Computed values

rhombohedral Hg7Se6Te in R3m / r2SCAN meta-GGA / calculated band gap: 0.0 eV
monoclinic SiO2 in P2_1/c / HSE06 hybrid DFT / calculated band gap: 7.5 eV; vs experiment: SiO2 (phase not stated): band gap 9.0 eV (300 K)
monoclinic SnGe3S4 in Pm, (001) biaxial strain, ε = -2.4% / mBEEF / calculated band gap: 0.8 eV; vs experiment: Ge0.75Sn0.25S (Pnma): band gap 1.4 eV (nanostructure, diffuse reflectance)
rhombohedral ZnMgSe2 in R3m, (0001) plane strained biaxially by -3.6%, remaining dimensions unchanged / RS-DDH / calculated band gap: 3.1 eV
orthorhombic Cd2BeS3 in Cmc2_1 / HSE06 hybrid DFT / calculated band gap: 3.1 eV
rhombohedral PtSnHfSe6 in R3, under 1.5 GPa pressure / HSE06+D3(BJ) / calculated band gap: 0.9 eV
tetragonal IrCoLa2Ge2 in P-4m2 / r2SCAN meta-GGA / calculated band gap: 0.0 eV
cubic Rb4HI3 in Pm-3m / DD-PBE0 / calculated band gap: 5.0 eV
orthorhombic TiLaC in Pmmn / HSE06 hybrid DFT / calculated band gap: 0.0 eV
rhombohedral CaSrBr2 in R-3m, +1.5% uniaxial strain parallel to [1-100] / HSE06 hybrid DFT / calculated band gap: 0.0 eV
monoclinic RaS2 in C2/c / HISS / calculated band gap: 3.4 eV
rhombohedral Co3Mg2As in R-3m / DFT-LDA / calculated band gap: 0.0 eV
monoclinic Cu2B2SSe3 in C2 / HSE06 hybrid DFT / calculated band gap: 2.4 eV
NiPd in R-3m / HSE06 hybrid DFT / calculated band gap: 0.0 eV
monoclinic HgCu2GeSe3Te in Cm / HSE06 hybrid DFT (remark: doubtful) / calculated band gap: 0.5 eV
NaBeSb in P-6m2 / HSEsol / calculated band gap: 0.4 eV
rhombohedral BiTeF in R-3m / AM05 / calculated band gap: 0.5 eV
rhombohedral Sr2SeTe in R-3m / TASK / calculated band gap: 3.2 eV
tetragonal Ca2LiNTe in P4/mmm / DFT (PBEsol) / calculated band gap: 0.3 eV
tetragonal Al3PSb2 in I-4m2, under 6 GPa pressure / HSE12s / calculated band gap: 1.4 eV
tetragonal AlTi2ZrB in P4/mmm / HSEsol / calculated band gap: 0.0 eV
trigonal Zr2Hf2CN3 in P-3m1 / HSE06 hybrid DFT / calculated band gap: 0.0 eV
orthorhombic GaInP2 in Cmmm / B1WC / calculated band gap: 1.8 eV; vs experiment: GaInP2 (phase not stated): band gap 1.86 eV (lattice-matched to GaAs; varies with ordering)
orthorhombic CsPSSe2 in Immm, +0.8% uniaxial strain parallel to [100] / HSE06 hybrid DFT / calculated band gap: 2.4 eV